First-principles data

PBEsol predicts that beta-Ga2O3 (+2% [010] uniaxial strain) has a unit cell dimension a of 12.15 Å, a lattice constant b of 3.111 Å, a c-axis length of 5.817 Å, a ρ_calc of 5.834 g/cc, an average nearest-neighbor distance of 1.868 Å and a shortest O–X distance (X in the first shell) of 1.840 Å. Measurements on Ga2O3 (C2/m) find a = 4.982, c = 13.433 Å (298 K, on the paper's own axes). Measurements on unstrained Ga2O3 (β, C2/m) find a density of 5.95 g/cm³.
r2SCAN gives ZnN4H8Br2 (C2/m) (-1% (001) biaxial strain) a unit cell dimension a of 9.216 Å, a lattice constant b of 8.175 Å, a c-axis length of 4.193 Å, a ρ_calc of 3.150 g/cc, an average nearest-neighbor distance of 1.300 Å and a shortest Br–X distance (X in the first shell) of 2.529 Å.
PBE predicts that RuIn3 (P42/mnm) (+3% uniaxial strain along [110]) has a unit cell dimension a of 7.189 Å, a c-axis length of 7.252 Å, a ρ_calc of 7.900 g/cc, an average nearest-neighbor distance of 2.709 Å, a shortest Ru–X distance (X in the first shell) of 2.686 Å and a longest Ru–X distance (X = first-shell neighbor) of 3.204 Å. As measured, unstrained RuIn3 (P42/mnm) has a = 7.003, c = 7.247 Å (diffraction).
r2SCAN predicts that Y3BiO4Se2 (Amm2) (-1% biaxial strain in the (010) plane) has a unit cell dimension a of 5.370 Å, a lattice constant b of 5.458 Å, a c-axis length of 11.98 Å, a ρ_calc of 6.596 g/cc, an average nearest-neighbor distance of 2.424 Å and a shortest Y–X distance (X in the first shell) of 2.221 Å.
LDA predicts that MnFeNi6 (P4/mmm) has a unit cell dimension a of 3.453 Å, a c-axis length of 13.83 Å, a ρ_calc of 9.323 g/cc, an average nearest-neighbor distance of 2.434 Å, a shortest Fe–X distance (X in the first shell) of 2.426 Å and a longest Fe–X distance (X = first-shell neighbor) of 2.443 Å.
LDA gives TiO2 (Fd-3m) a unit cell dimension a of 8.292 Å, a ρ_calc of 1.861 g/cc, an average nearest-neighbor distance of 1.795 Å, a shortest O–X distance (X in the first shell) of 1.795 Å and a longest O–X distance (X = first-shell neighbor) of 1.795 Å. Experimentally, TiO2 (rutile, P42/mnm) has a density of 4.26 g/cm³ (white pigment).
rev-vdW-DF2 predicts that Al3B5As8 (Pm) has a unit cell dimension a of 8.419 Å, a lattice constant b of 3.487 Å, a c-axis length of 9.306 Å, a ρ_calc of 4.468 g/cc, an average nearest-neighbor distance of 2.081 Å and a β angle of the conventional unit cell of 92.56 degrees.
rev-vdW-DF2 predicts that MoO3 (Cmcm) (-1.6% (010) biaxial strain) has a unit cell dimension a of 3.707 Å, a lattice constant b of 14.80 Å, a c-axis length of 3.687 Å, a ρ_calc of 4.726 g/cc, an average nearest-neighbor distance of 1.792 Å and a shortest Mo–X distance (X in the first shell) of 1.679 Å. In the lab, unstrained MoO3 (molybdite, Pnma) shows a density of 4.71 g/cm³ (299 K, X-ray density).
PBEsol gives GaAlN2 (Pmn21) (+3% biaxial strain in the (100) plane) a unit cell dimension a of 3.096 Å, a lattice constant b of 5.613 Å, a c-axis length of 5.245 Å, a ρ_calc of 4.544 g/cc, an average nearest-neighbor distance of 1.928 Å and a shortest N–X distance (X in the first shell) of 1.918 Å.
PBEsol gives CsTe2O6 (R-3m) a unit cell dimension a of 7.344 Å, a c-axis length of 18.32 Å, a ρ_calc of 5.635 g/cc and an average nearest-neighbor distance of 2.088 Å. As measured, it has a = 7.292, c = 18.332 Å.
PBE+D3(BJ) gives WSTe (R3m) (ordering with R3m symmetry, 40% of pairs unlike) a unit cell dimension a of 3.327 Å, a c-axis length of 19.31 Å, a ρ_calc of 9.244 g/cc and an average nearest-neighbor distance of 2.523 Å.
PBEsol gives ordered Ge1.5Si1.5N4 (Cc) (-1% (100) biaxial strain) a unit cell dimension a of 8.081 Å, a lattice constant b of 13.69 Å, a c-axis length of 5.718 Å, a ρ_calc of 4.348 g/cc, an average nearest-neighbor distance of 1.762 Å and a shortest N–X distance (X in the first shell) of 1.730 Å.